First-principles data

Task: estimate the PBEsol result for the (11-20) surface of Mn2SSe [P3m1] (6.0 Å film) (remark: not the ground state).
Answer: surface energy 0.46 J m-2

Task: estimate the PBEsol result for Ag replacing Mg in orthorhombic ZnMgO₂ [Pmc2₁, No. 26] (1 out of 8).
Answer: M_tot per cell 1 μ_B and largest on-site spin moment 0.284 μ_B

Q: What does PBE give for an orthorhombic LiBC₅(010) slab [Amm2, No. 38] (film thickness 7.6 Å)?
A: The average distance from each atom to its closest neighbor is 1.499 angstrom, the slab thickness between the outermost nuclei is 6.448 angstrom and the shortest interatomic distance d_min is 1.252 angstrom.

Q: What does PBE give for a monoclinic NiCo₂Fe₂(001) slab [C2/m, No. 12] (film thickness 16.4 Å)?
A: The magnetic moment per atom is 1.88 μB per atom.

Task: estimate the PBEsol result for Bi substituting for Te (next to 3 Cd and 1 Mg) in MgCdTe2 [P3m1] (1 in 18).
Answer: calculated largest spacing between adjacent energy levels near the Fermi level 0.921 eV and calculated E_gap (HOMO-LUMO) 0.000 eV

Task: estimate the PBEsol result for a cubic molybdenum(110) slab [Im-3m, No. 229] (film thickness 6.7 Å) (remark: doubtful: it includes the strain energy of another functional's geometry).
Answer: surface energy 3.26 J m-2
Measurements on Mo (bcc, Im-3m) find a mean surface energy of 2.2 J/m².

Task: estimate the RPBE result for the (001) surface plane of low cristobalite (silica) (film thickness 8.9 Å).
Answer: calculated smallest valence-to-conduction band gap at the same k-point 3.653 eV
In the lab, bulk SiO2 (P42/mnm) shows an optical gap of 8.75 eV (single crystal, 290 K, optical absorption threshold).

Q: What does PBE give for CuAu-type GaInP₂?
A: The mean atomic volume is 23.6 Å³ per atom.